Simulation summary

1. Y2IrPd (P4/mmm): r²SCAN electric field gradient Vzz at Ir 4.79 ×10²¹ V/m², EFG asymmetry (Ir) 0.00, Ir NQCC (absolute value) 94.5 MHz, highest ν_NQR(Ir) 47.3 MHz
2. Lu₃BC₃ (Cmcm, No. 63): r2SCAN+SOC (remark: The undoped crystal's own electrons and holes change the coefficient by 10 μV/K or more up to 10²¹ per cm³ at 300 K, up to 10²¹ at 600 K and up to 10²¹ at 900 K, and the second set's often at heavier doping and lower temperature too. Those values, of which some even have their sign reversed, hang on the overlap, and on giving electrons and holes the same relaxation time. r2SCAN can close a real gap) undoped Seebeck coefficient α at 300 K (scattering rate ∝ DOS) 1 uV/K, undoped Seebeck coefficient α at 600 K (scattering rate ∝ DOS) 7 uV/K
3. Ag₂AlBSe₄ (I4̄, No. 82): r²SCAN Ag root mean square displacement (1D RMSD) at 0 K 0.054 Å, Al root mean square displacement (1D RMSD) at 0 K 0.052 Å, B root mean square displacement (1D RMSD) at 0 K 0.061 Å, Se root mean square displacement (1D RMSD) at 0 K 0.043 Å
4. Na2Fe2Cl7 (P21): r2SCAN+U+rVV10 net magnetization 0.09 μB/atom
5. GaTiSbO6 (P42nm): r2SCAN+SOC electrical conductivity per relaxation time σ/τ of the undoped material at 900 K 1e-05 ×10¹⁸ per Ω m s
6. Be2PN3 (Cmc21): r²SCAN (remark: signs depend on the cell's orientation) ionic contribution to the electro-optic coefficient r42 -0.22 pm/V, ionic contribution to the electro-optic coefficient r23 -0.24 pm/V
7. Mn₂Ni₅Al (Fmmm, No. 69): r2SCAN+SOC orbital moment per Mn atom (M ∥ c) 0.013 μ_B, orbital moment per Al atom (M ∥ c) 0.002 μ_B, Mn orbital moment for magnetization along the b axis 0.014 μ_B, Al orbital moment for magnetization along the b axis 0.001 μ_B
8. Sm₂Co₅B₂ (Cmcm, No. 63): r²SCAN formation energy from the elements -0.23 eV per atom
9. RhIr(BO3)2 (R-3), 193Ir Mössbauer spectrum: r²SCAN Ir quadrupole splitting -0.39 mm/s, electric field gradient Vzz at Ir -2.53 ×10²¹ V/m², EFG asymmetry (Ir) 0.00
10. Li₃NdBi₂S₆ (C2/m, No. 12): HSE (remark: 4f levels left out) calculated Eg (with SOC) 2.04 eV, calculated smallest direct gap including spin–orbit coupling (SOC) 2.34 eV
11. GaPO₃S (P1, No. 1): r²SCAN Ga root mean square displacement (1D RMSD) at 298 K 0.100 Å, P root mean square displacement (1D RMSD) at 298 K 0.094 Å, O root mean square displacement (1D RMSD) at 298 K 0.117 Å, S root mean square displacement (1D RMSD) at 298 K 0.139 Å
12. KGdSe₄ (P4/nbm, No. 125): r2SCAN+SOC magnetocrystalline anisotropy energy per unit volume -0.35 MJ/m³, E_MAE -0.35 meV per magnetic atom
13. hexagonal SrAg₅(0001)/trigonal GeO₂(101̄0) stack: r2SCAN+rVV10 (remark: this method failed a lab check: work of separation) ideal work of separation (W_sep) 1.95 J m-2
14. MnTi₃S₆ (P3̄1c, No. 163): r2SCAN+SOC orbital moment per Mn atom (M ∥ c) 0.005 μ_B, Mn orbital magnetic moment (spin quantization axis along [1 1̄ 0]) 0.009 μ_B
15. VCr₃Al₂C₂ (P3m1, No. 156): r2SCAN+SOC magnetocrystalline anisotropy energy per unit volume 0.18 MJ/m³, E_MAE 0.034 meV per magnetic atom
16. Mg₃RhPt₂ (P4/mmm, No. 123): r²SCAN electric field gradient Vzz at Pt -7.54 ×10²¹ V/m², EFG asymmetry (Pt) 0.00
17. Y₆Pt₂AsSe₃ (C2/m, No. 12): r²SCAN ρλ along the worst axis 125 ×10⁻¹⁶ Ω m²
18. Ba₂Nb₂O₇ (Cmc2₁, No. 36), fluorine atom occupying an oxygen lattice site, site 4a at 0 0.3 0.21, in the growth that favours it most: r2SCAN with HSE06 band edges (remark: further charges may be stable) defect formation energy with EF halfway between the VBM and CBM -0.92 eV
19. Ta₂WFe (P4/mmm, No. 123): r2SCAN+SOC orbital moment per Ta atom (M ∥ c) 0.001 μ_B, orbital moment per W atom (M ∥ c) 0.006 μ_B, Ta orbital magnetic moment (spin quantization axis along a) -0.034 μ_B, W orbital magnetic moment (spin quantization axis along a) 0.000 μ_B
20. Ca₃TeSe₂ (P3̄m1, No. 164): HSE06+SOC undoped Seebeck coefficient at 900 K -428 uV/K
21. WNi₅Pt₆ (Immm, No. 71): r2SCAN+SOC magnetocrystalline anisotropy energy per unit volume 0.14 MJ/m³, E_MAE 0.047 meV per magnetic atom
22. CuIn2AsS2 (I-4m2), holes: HSE06+SOC S at carrier concentration 1e+18 cm⁻³ and T = 300 K 544 uV/K, S at carrier concentration 1e+19 cm⁻³ and T = 300 K 350 uV/K, S at carrier concentration 1e+20 cm⁻³ and T = 300 K 183 uV/K, S at carrier concentration 1e+21 cm⁻³ and T = 300 K 73 uV/K
23. SrZnB₂O₅ (C2, No. 5): r²SCAN Sr root mean square displacement (1D RMSD) at 298 K 0.101 Å, Zn root mean square displacement (1D RMSD) at 298 K 0.110 Å, B root mean square displacement (1D RMSD) at 298 K 0.092 Å, O root mean square displacement (1D RMSD) at 298 K 0.108 Å
24. lutetium calcium oxyborate (Cm, No. 8), hole transport: HSE06+SOC maximum power factor per unit relaxation time (PF/τ) at 300 K 9.6 ×10¹⁰ W/(m K² s), maximum power factor per unit relaxation time (PF/τ) at 600 K 9.8 ×10¹⁰ W/(m K² s), maximum power factor per unit relaxation time (PF/τ) at 900 K 9.3 ×10¹⁰ W/(m K² s)
25. EuPd₂As₂ (I4/mmm, No. 139): r2SCAN+U Curie–Weiss temperature -32 K; vs observed: Curie-Weiss temperature = -28.1 K (in the basal plane, from the magnetic susceptibility, on a single crystal)
26. Sr₆CrN₅ (P6₃/mcm, No. 193): r2SCAN shifted to the HSE06 gap 589 nm absorption coefficient due to k-conserving transitions 5.9 per μm
27. La2MgIr5B2 (P4/mbm): r²SCAN EFG asymmetry (B) 0.35
28. V2IrC (P63/mmc), 193Ir Mössbauer spectrum: r²SCAN Ir quadrupole splitting -2.20 mm/s, electric field gradient Vzz at Ir -14.3 ×10²¹ V/m², EFG asymmetry (Ir) 0.00
29. tetragonal lanthanum oxyfluoride (P4/nmm, No. 129): GW (G0W0@r2SCAN) calculated band gap Eg 7.06 eV
30. Ni₂RuPt (P4/mmm, No. 123): r²SCAN electric field gradient Vzz at Ru -0.50 ×10²¹ V/m²
31. Sr8Pd5Au (I-4): r²SCAN electric field gradient Vzz at Au -9.46 ×10²¹ V/m², EFG asymmetry (Au) 0.00, Au NQCC (absolute value) 125 MHz, highest ν_NQR(Au) 62.6 MHz
32. CaY2S4 (Pnma): r2SCAN+SOC ni(900 K) 5.1e+14 per cm³